Calculated properties

Crystal & Space group & System & Method & Remark & Result & expt. \\
\hline
C10H12Cl2AgN4O2 & P-1, No. 2 & under an applied pressure of 1.5 GPa & HSE06+D3(BJ) & doubtful: the average over energy may be far from the value at the Fermi level itself, and can even change the other way & density of states within about 0.4 eV of the Fermi level 0.077 states/eV per atom & - \\
CuMnNi$_{6}$ & P4/mmm & - & PBEsol+SOC & - & density of states within about 0.2 eV of the Fermi level 1.213 states/eV per atom; largest spin moment on one atom 3.128 μB; largest orbital moment on one atom, in size 0.044 μB & - \\
Lu$_{2}$NbO$_{7}$Sc & Cm & - & PBEsol & - & energy of formation -3.34 eV/atom & - \\
kesterite Cu2ZnGeS4 & I-4 & -1% uniaxial strain along [110] & r2SCAN & - & calculated smallest direct gap 1.057 eV & unstrained Cu2ZnGeS4 (I-4): band gap = 2.25 eV (single crystal, spectroscopic ellipsometry at room temperature) \\
GaAuTe2 & R-3m & on the lattice of ScAuTe2 & r2SCAN & - & mean distance to the nearest neighbour 2.972 Å; mean distance from the Ga site to its 6 nearest neighbours 2.992 Å & - \\
ordered Sn$_{0.6}$Si$_{0.4}$ & Imma & - & SevenNet-0 (machine-learned potential) & - & bulk modulus 52 GPa & - \\
HfO$_{5}$SeZr & Pm & uniaxially strained by -0.5% along [010] & r²SCAN50 & - & calculated smallest direct gap 4.509 eV & - \\
Ni$_{4}$Pt$_{7}$ & P-1 & - & r2SCAN & doubtful: the average over energy may be far from the value at the Fermi level itself, and can even change the other way & density of states within about 0.4 eV of the Fermi level 0.972 states/eV per atom & - \\